First-principles data

[HSEsol] columbite-type SnO2: theoretical energy gap = 2.9 eV [experiment: SnO2 (Pbcn): band gap 3.74 eV (film, optical transmission)]
[DFT (PBE)] cubic CuV2Se4 in Fd-3m, cubic: magnetic moment per atom = 0.4 μ_B/atom
[r2SCAN meta-GGA] InAgP2O6 in C2: theoretical energy gap = 1.6 eV
[HSE06 hybrid DFT] Hf2TiS3Se3, sheet, +1% biaxial strain in its plane (remark: doubtful): conduction band minimum below the vacuum level = 5.0 eV
[MACE-MPA-0 (machine-learned potential)] cubic Ba2TaTiO6 in Fm-3m, cubic: compression modulus = 153 GPa
[MACE-MPA-0+D3(BJ) (machine-learned potential)] cubic CdTe2 in Pa-3, cubic: compression modulus = 42 GPa
[GLLB-SC] monoclinic Cd2ZnCl6 in C2/m, monoclinic, -0.8% (010) biaxial strain: electron effective mass m* = 0.43 m₀
[DFT (PBEsol)] hexagonal Ga2AlN3 in P6_3mc, hexagonal, shear strain of +3.38% between the [0001] and [11-20] directions: ε_s = 10
[DFT (PBEsol)] orthorhombic Mg4PTe2Br in Pmm2, orthorhombic: V/N = 31 Å3/atom
[DFT (PBE)] VSSe, isolated sheet (remark: doubtful): conduction band minimum below the vacuum level = 5.8 eV
[r2SCAN meta-GGA] hexagonal ordered W0.5Mo0.5Ru3 in P-6m2, hexagonal: electronic density of states near the Fermi level (within about 0.2 eV) = 1.001 states/eV per atom
[r2SCAN+rVV10] tetragonal Be3MgO4 in I-42m, tetragonal: theoretical energy gap = 6.7 eV